Simulation summary

Calculations on orthorhombic CaPbTi2O5Se (space group Amm2, #38) with PBE yield a volume per atom of 16 Å^3/atom.
Calculations on Pb2SeTe (space group Imma) with PBE yield a formation energy per atom of -0.5 eV atom⁻¹.
Calculations on a 2D sheet of HgSnBr6 with PBE+D3(BJ) yield an electron affinity (EA) of 5.0 eV.
Calculations on monoclinic Al2Cu (space group C2/m, #12) ((001) biaxial strain, ε = +0.5%) with PBE yield a DOS within ~0.2 eV of EF of 0.284 states/eV per atom.
With PBEsol, we obtain for wurtzite BP (space group P6_3mc, #186) a computed bandgap of 0.8 eV. Experimentally, BP (F-43m) has a band gap of 2.0 eV (300 K).
Calculations on orthorhombic Na4Mg2SeS3 (space group Fmm2, #42) (uniaxial [010] strain of +4.5%, laterally clamped) with mBJ yield a computed minimum direct energy gap of 4.517 eV.
Calculations on monoclinic MnPbS2 (space group C2/m, #12) with PBEsol yield a largest atomic spin magnetic moment of 4.135 Bohr magnetons.
Calculations on antifluorite K2PtCl6 with PBEsol yield a volume per atom of 25 Å^3/atom. When K2PtCl6 (Fm-3m) is measured, the volume is 25.77 Å³/atom (295 K, diffraction).
Calculations on rhombohedral KLiTa2O6 (space group R32, #155) with HSE06@PBE yield a computed minimum direct energy gap of 4.379 eV.
With PBE, we obtain for monoclinic PtNi4Zn5 (space group C2/m, #12) (uniaxially strained by -3% along [100]) a uniaxial normal stress (compression negative) of -3.097 GPa.
With PBE, we obtain for rhombohedral ordered Ta0.4Nb0.6N (space group R-3m, #166) (P = 20 GPa) a DOS within ~0.2 eV of EF of 0.427 states/eV per atom.
With PBE, we obtain for orthorhombic ordered InP0.25As0.75 (space group Pmm2, #25) a ρ of 5.149 g/cm^3, an average nearest-neighbour interatomic distance of 2.634 Å, a lattice constant a of 4.336 Å, a lattice parameter b of 8.685 Å, a lattice constant c of 6.124 Å and an average of the 4 shortest interatomic distances from the In site of 2.656 Å.
Calculations on orthorhombic SSeI4 (space group Cmmm, #65) (P = 1 GPa) with rev-vdW-DF2 (remark: without LO-TO splitting) yield a highest-frequency Γ mode without LO–TO splitting of 269 cm^-1.
Calculations on monoclinic MnPS3 (space group C2/m, #12) with SCAN (remark: not the ground state; doubtful: it includes the strain energy of another functional's geometry) yield a formation energy per atom of -0.7 eV atom⁻¹.
With PET-OMat-S (machine-learned potential), we obtain for cubic CaMgRb2F6 (space group Fm-3m, #225) (uniaxially strained by -1% along [001]) a volume per atom of 16 Å^3/atom.
Calculations on half-Heusler LuAuSn (P = 3 GPa) with PBE yield a volume per atom of 24 Å^3/atom. In experiments on LuAuSn (F-43m) at ambient pressure, the volume is 23.58 Å³/atom (diffraction).